BeZn2SSe2 (11-20) (No. 156), 3.8 Å film
functional: HSE
calculated min. direct gap: 4.181 eV

tungsten(IV) sulfide (WS2) (No. 194)
functional: LDA (VWN)
calculated min. direct gap: 1.809 eV
measured: smallest direct gap 2.0 eV (300 K, A exciton transition energy, exciton binding not added)

6R-plumbous iodide, 2D slab, 2 layers
functional: HSE
calculated min. direct gap: 3.224 eV
measured: PbI2 (P63mc): optical gap 2.58 eV (nanostructure, 3 layers, 3 nm, 4 K, exciton photoluminescence peak wavelength)

SnPbSTe (010) (No. 8), 8.8 Å film
functional: HSE
calculated min. direct gap: 1.629 eV